Crystal & Symmetry & System & experiment & Theory & Work function [eV] \\
\hline
tetragonal lanthanum iron silicide LaFeSi(0 0 1) surface & P4/nmm & - & LaFeSi (P4/nmm): work function = 3.2 eV (powder) & r2SCAN & 2.14 \\
C15 ScNi2(3 1 1) surface & - & spin-restricted & - & r2SCAN & 3.91 \\
tetragonal Hf2Zn intermetallic & I4/mmm & (1 0 7) surface & - & r2SCAN & 3.94 \\
LuSi2 & Cmcm & (111) surface & - & r2SCAN & 3.96 \\
hexagonal MnAs(10-10) surface & - & - & - & r2SCAN & 4.86 \\
bcc Co(1 1 0) surface & - & - & Co (P63/mmc): work function = 5 eV (approximate mid-value of reported values) & r2SCAN & 4.91 \\
tetragonal V5Ru2Os intermetallic & I4/mmm & (1 0 3) surface & - & r²SCAN+rVV10 & 4.00 \\
KAu3Cd2 & Cmcm & (111) surface & - & r2SCAN & 3.40 \\
orthorhombic HfPt3 intermetallic & Pmmn & (0 0 1) surface & - & r2SCAN & 5.29 \\
tetragonal Ni3CuBe2 intermetallic & P4/mmm & (1 1 0) surface, spin-restricted & - & r²SCAN+rVV10 & 5.01 \\
orthorhombic NaMg4Ga intermetallic & Pmma & (0 0 1) surface & - & r2SCAN & 2.87 \\
rhombohedral Sc3MgAu4 intermetallic & R-3m & (10-10) surface & - & r²SCAN+rVV10 & 3.57 \\
cubic TiFe intermetallic & Pm-3m & (2 1 0) surface, spin-restricted & - & r2SCAN & 3.95 \\
ruarsite (RuAsS) & P2_1/c & (0 0 1) surface & - & r2SCAN & 5.00 \\
orthorhombic Tb3P2S(1 0 3) surface & Immm & - & - & r2SCAN & 2.95 \\
ZrTe5 & Cmcm & (010) surface & - & r²SCAN+rVV10 & 4.43 \\